Task: estimate the DFT-LDA result for Co₂Pd [P3̄m1].
Answer: volume 11.7 Å³/atom

Q: What does rigid-ion Morse (force field) give for tetragonal perovskite SrZrO₃ (under uniaxial strain of +0.8% in the [001] direction)?
A: The volume is 14.2 Å³/atom.
Experimentally, unstrained SrZrO3 (Pnma) has a volume of 13.79 Å³/atom (diffraction).

Task: estimate the r²SCAN result for Pb₂ZrNbO₆ [P4mm] (+2.4% (001) biaxial strain).
Answer: volume 14.6 Å³/atom

Task: estimate the PET-MAD-S 1.6 (machine-learned potential) result for Mg₂ZrO₄ [Imma].
Answer: volume 11.8 Å³/atom

Task: estimate the PET-OMat-S (machine-learned potential) result for KLaTi₂O₆ [P4/mmm].
Answer: volume 12.2 Å³/atom

Q: What does DFT-LDA give for Zr2CN [Fmmm]?
A: The volume is 12.1 Å³/atom.

Q: What does GGA-PBEsol give for Li₂PbPAs [P4mm]?
A: The volume is 21.0 Å³/atom.

Q: What does r²SCAN give for ZrN [P63/mmc]?
A: The volume is 12.1 Å³/atom.
In experiments on ZrN (Fm-3m), the volume is 11.99 Å³/atom (diffraction).